- In2TeSe [P4/mmm], (110) surface, 9.2 Å film: PBE work function Φ 4.33 eV
- CsCl-type RuSi [Pm-3m], (110) surface, 6.1 Å film: optB88-vdW work function Φ 5.26 eV
- TaCu [R-3m], (11-20) surface, 9.8 Å film: LDA work function Φ 4.08 eV
- WGeSi, (110) slab, thickness ≈ 12 Å, Ta substituted for the outermost Ge: PBE work function Φ 4.40 eV
- AuZn(10-10) slab [P63/mmc, no. 194], slab thickness = 6.8 Å: PBEsol work function Φ 4.23 eV
- rock-salt titanium monocarbide(001) slab, slab thickness = 13.0 Å: LDA work function Φ 4.93 eV; vs observed: work function 3.8 eV ((001) face, experiment quoted from Oshima et al.)
- Pt3Zn, (111) slab, thickness ≈ 9 Å, Ga substituted for the outermost Zn: r2SCAN work function Φ 5.08 eV
- PtPdGeSi [Pmn21], (100) surface, 7.2 Å film: SCAN work function Φ 4.83 eV
- aluminium, (11-20) slab, film thickness ~10 Å: RPBE work function Φ 3.99 eV
- boron nitride, O(N) in a sheet, site fraction 1/16: vdW-DF-C09 work function Φ 1.62 eV
- HfTaSi [Fmmm], (110) surface, 8.9 Å film: PBE work function Φ 3.80 eV
- nickel monosilicide(001) slab [Pmmn, no. 59], slab thickness = 18.7 Å: rVV10 work function Φ 4.66 eV; vs observed: NiSi (Pnma): work function 4.84 eV (approximate value)
- CoFe(010) slab [Cmmm, no. 65], slab thickness = 10.1 Å: PBE work function Φ 4.87 eV
- TaW, (010) slab, around 9 Å thick, {110} surface in the parent cubic setting, substitutional Ti on the outermost Ta sites: PBE work function Φ 4.57 eV
- CoNiB2(010) slab [Amm2, no. 38], slab thickness = 7.3 Å: LDA work function Φ 5.17 eV
- cobalt monoboride(001) slab [Pnma, no. 62], slab thickness = 5.8 Å: PBEsol work function Φ 5.18 eV
- PtSn, (10-10) slab, thickness ≈ 7 Å, In substituted for the outermost Sn: LDA work function Φ 4.26 eV
- TiTaRu2(110) slab [P4/mmm, no. 123], slab thickness = 6.5 Å: rev-vdW-DF2 work function Φ 4.81 eV
- MoSi2-type Au2Al [I4/mmm], (110) surface, 7.0 Å film: PBE work function Φ 4.72 eV
- yttrium hexaboride(111) slab [Pm-3m, no. 221], slab thickness = 7.0 Å: PBEsol work function Φ 4.99 eV; vs observed: YB6 (Pm-3m): work function 2.2 eV
- ZrTi3N4(010) slab [C2/m, no. 12], slab thickness = 7.6 Å: PBEsol work function Φ 2.94 eV
- NaSmS2(11-20) slab [R-3m, no. 166], slab thickness = 4.0 Å: LDA work function Φ 4.62 eV
- LaCI [C2/m], sheet, 1 layer: PBE+D3 work function Φ 4.74 eV
- zirconium mononitride(10-10) slab [P63/mmc, no. 194], slab thickness = 11.0 Å: r2SCAN work function Φ 3.60 eV; vs observed: ZrN (Fm-3m): work function 3.9 eV
- titanium(IV) sulfide(010) slab [Pca21, no. 29], slab thickness = 11.8 Å: PBE (remark: doubtful: the cell may not be fully relaxed) work function Φ 5.41 eV
- B20 iron monosilicide(001) slab, slab thickness = 11.0 Å: PBEsol (remark: doubtful) work function Φ 4.65 eV
- B2 NiAl [Pm-3m], (110) surface, 12.1 Å film: PBEsol work function Φ 4.88 eV; vs observed: work function 4.8 eV (single crystal, (110) face)
- carbon [R-3m, no. 166], 2D sheet, 1 monolayer: HSEsol (remark: doubtful) work function Φ 4.35 eV; vs observed: C (graphene, P63/mmc): work function 4.5 eV (monolayer, UPS)
- 3R-niobium(IV) selenide, 2D sheet, number of layers: 4: PBEsol (remark: doubtful: the result may have an error that comes from the set-up or the analysis) work function Φ 5.62 eV; vs observed: NbSe2 (P63/mmc): work function 5.9 eV
- W2MoSi6(001) slab [C222, no. 21], slab thickness = 13.3 Å: PBEsol work function Φ 4.35 eV
- B11 ZrAg [P4/nmm], (001) surface, 13.1 Å film: rev-vdW-DF2 work function Φ 4.21 eV
- Ni2GeSi(010) slab [Pmc21, no. 26], slab thickness = 16.9 Å: PBEsol work function Φ 4.44 eV